Simulation summary

## 1T-iron(II) chloride in P3̄m1, trigonal, C2/m symmetry prior to optimization
rev-vdW-DF2 results
near-Fermi-level density of states (DOS, window half-width ≈ 0.2 eV): 0.808 states/eV per atom
Fermi-surface average of vF: 1.469 10⁵ m/s
electron spin polarization in an energy window around EF: -100 %
max. atomic spin moment ms: 3.498 μB
energy per atom referenced to the R3̄m structure: -0.46 meV atom⁻¹
experimental value: FeCl2 (R-3m): ordered moment 4.5 μB (for Fe, neutron diffraction)

## cesium hexafluoroarsenate in R3̄, rhombohedral
CHGNet 0.3.0 (machine-learned potential) results
mean atomic volume: 19.2 A^3/atom

## alpha-tungsten disilicide
PBEsol results
remark: without LO-TO splitting
maximum zone-center phonon frequency (no LO-TO splitting): 447 cm-1
experimental value: WSi2 (I4/mmm): highest zone-centre phonon 450 cm⁻¹ (film, Raman scattering)

## Li2AgSb in Cmcm, +0.8% biaxial strain in the (001) plane
PBE results
computed Eg (direct): 0.243 eV

## ordered AlSe₀.₇₅S₀.₂₅ in P3m1, trigonal, ε_biax = -0.8% in the (0001) plane
PBE+D3(BJ) results
mean atomic volume: 23.4 A^3/atom

## Li2HOI in Pnma
PBE+D4 results
remark: doubtful: it includes the strain energy of another functional's geometry
ΔHf: -1.58 eV/atom

## P, sheet, +0.8% biaxial strain in its plane
vdW-DF-C09 results
remark: without LO-TO splitting
maximum zone-center phonon frequency (no LO-TO splitting): 456 cm-1

## ordered Ta₀.₅Nb₀.₅Co₃ in P4/mmm, tetragonal, ε_biax = -1.2% in the (100) plane
SevenNet-0 (machine-learned potential) results
mean atomic volume: 12.0 A^3/atom

## TiWO₅ in I4mm, tetragonal
r2SCAN+rVV10 results
remark: doubtful: it includes the strain energy of another functional's geometry
ΔHf: -2.57 eV/atom

## AgAl₇ in R3̄m, rhombohedral
EAM (force field) results
bulk modulus B0: 84 GPa

## rhombohedral Sb in R-3m, -2.4% biaxial strain in the (0001) plane
LDA results
mean atomic volume: 28.6 A^3/atom
experimental value: unstrained Sb (R-3m): volume 30.21 Å³/atom (299 K, diffraction)

## BaPb in Cmcm, orthorhombic, ε_biax = -1.6% in the (001) plane
rSCAN results
computed bandgap: 0.00 eV

## aluminium sulfide in Cc, monoclinic
PBE0@PBE results
computed Eg (direct): 4.772 eV
experimental value: Al2S3 (α, P61): band gap 4.1 eV (300 K)

## wurtzite aluminum nitride, pressurized to 12 GPa
GW (G0W0 from PBEsol) results
computed bandgap: 6.15 eV
experimental value: AlN (2H, P63mc) at ambient pressure: band gap 6.2 eV (300 K)

## MnCo₃ in Pm3̄m, cubic
PBEsol results
magnetization M: 0.35 μB/atom
experimental value: Co0.75Mn0.25 (alloy, Fm-3m): saturation moment per atom 0.5 μB (magnetisation)

## CdSnO2 in P4mm
HSE06@PBE results
computed bandgap: 1.24 eV